| formula | symmetry | system | theory | remark | result | experiment |
|---|---|---|---|---|---|---|
| monoclinic Ta2Te3 | C2/m | - | r2SCAN+rVV10 | - | computed energy band gap 0.00 eV | - |
| FeSi-type AlPd (201) | - | - | r2SCAN | - | surface formation energy 1.66 J/m² | - |
| PbZrO4 | P2/c | temperature: 300 | Boltzmann equation in r2SCAN | - | average κ_L (r2SCAN, 300 K) 9 W/(m K); lowest directional κ_L at 300 K (r2SCAN, phonon BTE) 6.89 W/(m K); max/min LTC anisotropy at 300 K (DFT-r2SCAN + BTE) 1.54; average phonon broadening relative to mode frequency at 300 K from the BTE with the r2SCAN functional 1.74 %; ratio of coherence conductivity κ_c to total lattice thermal conductivity κ_L at 300 K (BTE with the r2SCAN functional) 4.07 % | - |
| tetragonal Au3Zr5 (104) | P4/mmm | - | r2SCAN | - | E_vac − E_F 3.94 eV | - |
| Mn3Ru | Fm-3m | - | r2SCAN | - | bulk modulus B 130 GPa | - |
| orthorhombic La2S5Sb | Pbam | - | HSE06 | - | average volume per atom 22.7 Å^3/atom | - |
| tetragonal CaMnO4Sr (001) | I4mm | - | r2SCAN+U | - | surface formation energy 0.77 J/m² | - |
| cubic O3SnSr | Pm-3m | - | r2SCAN | without LO-TO splitting | maximum zone-center phonon frequency (no LO-TO splitting) 703 cm-1 | - |
| monoclinic P2Se6TlY | P21 | - | derived from AMSET without the carriers' screening of phonons (r2SCAN's bands fitted to HSE06's, with spin-orbit coupling), and from the phonons' Boltzmann equation (r2SCAN+rVV10) | - | peak p-type ZT at 600 K with the lattice thermal conductivity scaled from 300 K 0.401 | - |
| Hf3SiC2 | P63/mmc | - | r2SCAN | - | E_form -0.95 eV per atom | - |
| monoclinic Cu2In2La | C2/m | gap: HSE06, wavelength: 193, period: 100, width: 30, height: 150 | Meep, on PBEsol | - | polarization extinction ratio (PER) of the wire grid at 193 nm 10.3 dB; TM transmittance of the wire-grid polarizer at 193 nm 26 % | - |
| FeS4Yb2 thiospinel | - | - | r2SCAN | - | computed energy band gap 0.00 eV | - |
| Hf2Pt3 | Cmcm | - | r2SCAN+rVV10 | - | average volume per atom 17.4 Å^3/atom | - |
| tetragonal BaO2 | - | - | PBE0 | - | average volume per atom 16.5 Å^3/atom | volume = 16.33 Å³/atom (diffraction) |
| monoclinic NiS3Y4 | P2/c | - | r2SCAN with the coupling to phonons | - | Sommerfeld coefficient γ (r2SCAN, SOC-corrected where applicable) 8.70 mJ/(mol K²) | - |
| monoclinic Nb2O13Se4 | Pc | - | r2SCAN | - | bulk modulus B 36 GPa | - |